Computed values

| Compound | Space group | experimental value | Theory | Remark | Net magnetic moment [μB/atom] |
|---|---|---|---|---|---|
| chalcopyrite CuAlSe2 | I-42d | - | hybrid DFT (HSE06) | - | 0.0 |
| vivianite (Fe₃(PO₄)₂·8H₂O) | - | - | r2SCAN+U+rVV10 | the magnetic order is undecided | 0.1 |
| P3O4F5 | Cm | - | r2SCAN+D4 | - | 0.0 |
| orthorhombic Cr₃AlB₂ (chromium aluminum boride) | Pmmn | - | DFT (r2SCAN) | - | 0.0 |
| AlOF | Cmcm | - | HSE06+D3 | - | 0.0 |
| rhombohedral FeNi₃ intermetallic | R-3m | FeNi3 (Cu3Au type, Pm-3m): saturation moment per atom 1.2 μB (ordered, approximate) | DFT (r2SCAN) | - | 1.3 |
| CsBaTa2S6 | Cm | - | DFT-PBEsol | - | 0.0 |
| orthorhombic URhGa₂ intermetallic | Cmcm | - | DFT (r2SCAN) | the magnetic order is undecided | 0.0 |
| orthorhombic Sr₂MnAlO₅ (strontium manganese aluminum oxide) | Ima2 | - | DFT (r2SCAN) | - | 0.0 |
| triclinic LiMn₂O₂(PO₄) | P-1 | - | r2SCAN+U | the magnetic order is undecided | 0.0 |
| cubic SmN (samarium nitride) | Fm-3m | net moment 0.0175 μB/atom (roughly, with spin and orbital parts nearly cancelling) | r2SCAN+rVV10 | 4f moments left out | 0.0 |
| rhombohedral Cs₃GdHg₃O₆ (cesium gadolinium mercury oxide) | R-3m | - | DFT-PBE | - | 0.5 |
| tetragonal Ra₃BiMnF₅ (radium bismuth manganese fluoride) | P4/nmm | - | r2SCAN+U | - | 0.0 |
| orthorhombic Lu₃Cu₄Si₄ (lutetium copper silicide) | Immm | - | DFT (r2SCAN) | - | 0.0 |
| double perovskite Ba₂CaTeO₆ | - | - | r2SCANh | - | 0.0 |
| TiV3C4 | Pm-3m | - | DFT (r2SCAN) | - | 0.0 |
| monoclinic CuCrO(AsO₄) | C2/c | - | r2SCAN+U | - | 0.2 |
| cubic Ni₃HgN (nickel mercury nitride) | Pm-3m | - | DFT (r2SCAN) | - | 0.0 |
| tetragonal SrPd₂As₂ (strontium palladium arsenide) | I4/mmm | - | DFT (r2SCAN) | - | 0.0 |
| Heusler Ru2NbGa | Fm-3m | - | DFT (r2SCAN) | - | 0.0 |
| Tl3Ca2La3S8 | R-3m | - | DFT (r2SCAN) | - | 0.0 |
| PbICl | Pnma | - | DFT (r2SCAN) | - | 0.0 |
| Cs2LiCo(CN)6 | Fm-3m | - | r2SCAN+rVV10 | - | 0.0 |
| trigonal YbAl₂Si₂ (ytterbium aluminum silicide) | P-3m1 | - | DFT (r2SCAN) | - | 0.0 |
| rhombohedral Li₇Nd₂Te₆ (lithium neodymium telluride) | R3m | - | DFT (r2SCAN) | 4f moments left out | 0.0 |
| monoclinic Lu₂UO₅ (lutetium uranium oxide) | Cm | - | DFT (r2SCAN) | - | 0.2 |
| orthorhombic CaYCuS₃ (calcium yttrium copper sulfide) | Cmcm | - | hybrid DFT (HSE06) | - | 0.0 |
| KSr2YSe4 | Cmmm | - | r2SCAN+rVV10 | - | 0.0 |
| monoclinic TlYO₂Br₂ | P2₁/m | - | vdW-DF3-opt2 | - | 0.0 |
| Fe3P4Se2 | P21/c | - | DFT (r2SCAN) | - | 0.0 |
| rhombohedral Ag₂TiBr₆ (silver titanium bromide) | R-3 | - | r2SCAN+rVV10 | - | 0.0 |
| orthorhombic RbSrF₃ (rubidium strontium fluoride) | Pnma | - | DFT (r2SCAN) | - | 0.0 |